Calculated properties

According to rev-vdW-DF2, P₂O₃ (diphosphorus trioxide) (space group Fd-3m, No. 227) has an electron effective mass of 2.95 m_e.
According to r2SCAN+rVV10, CuCdO₂ (space group P4/mmm, No. 123) (remark: doubtful: it includes the strain energy of another functional's geometry) has a formation energy of -0.95 eV/atom.
At the DFT (PBEsol) level, BGaAl₂Sb₄ (space group Cm, No. 8) (remark: doubtful: it includes the strain energy of another functional's geometry) shows a formation energy of 0.09 eV/atom.
According to GFN1-xTB (tight binding), ordered InP₀.₇₅As₀.₂₅ (space group Cm, No. 8) has a lowest optical phonon at the zone centre (negative if imaginary) of 32.91 cm⁻¹.
According to r2SCAN meta-GGA, HfSiC₂ (space group P3m1, No. 156) has a calculated band gap of 1.15 eV.
At the PET-OMat-S (machine-learned potential) level, CoCuAl3 (space group I4mm) shows a lowest optical phonon at the zone centre (negative if imaginary) of 97.19 cm⁻¹.
According to LAK, Na2CuCl3 (space group P-3m1) (at 3 GPa) has a calculated smallest direct gap of 2.757 eV.
According to DFT (PBEsol), Pb₂BaS₃ (space group P-3m1, No. 164) has an electron effective mass of 0.23 m_e.
At the SevenNet-l3i5+D3(BJ) (machine-learned potential) level, GaAlP2 (space group P3m1) shows an elastic constant C44 of 32.87 GPa, a Poisson's ratio (Hill average) of 0.299, a Vickers hardness (empirical estimate) of 6.125 GPa, a longitudinal speed of sound in a polycrystal of 6.587 km/s, a transverse speed of sound in a polycrystal of 3.527 km/s and an elastic Debye temperature of 430.6 K.
At the DFT (PBEsol) level, a sheet of W3S4Se2 (+3% uniaxial strain along a shortest lattice vector) shows a lattice constant a of 3.283 Å, a lattice constant b of 16.44 Å, a mean distance to the nearest neighbour of 2.418 Å, a height between the outermost atoms of 3.277 Å, a shortest distance from W to its first shell of neighbours of 2.381 Å and a longest distance from W to its first shell of neighbours of 2.536 Å.
According to DFT (PBEsol), HgTe (mercuric telluride) (space group F-43m, No. 216) has a volume of 34.7 Å³/atom. In the lab, it shows a volume of 33.85 Å³/atom (diffraction).
At the DFT-LDA level, Mo2PtNi (space group Pmmm) (on the lattice of Fe2PtNi) shows a density of states within about 0.2 eV of the Fermi level of 0.762 states/eV per atom and a mean Fermi velocity of 3.842 10⁵ m/s.
According to DFT-LDA, Cd₃SnSe₃Te (space group P4mm, No. 99) has a density of states within about 0.2 eV of the Fermi level of 0.203 states/eV per atom.
At the DFT (PBEsol) level, tetragonal zirconium oxide sulfide (uniaxial [110] strain of +3%, laterally clamped) shows a hole mass (harmonic mean over directions) of 0.459 m_e, an energy relative to the unstrained cell of 10.84 meV/atom and a uniaxial stress, positive in tension of 8.571 GPa.
At the PW91 level, AlY₃O₆ (space group R3, No. 146) shows a calculated band gap of 4.73 eV.
According to DFT-LDA, Cr₃KO₈ (space group C2/m, No. 12) (+1% uniaxial strain parallel to [001]) has a largest spin moment on one atom of 1.708 μB.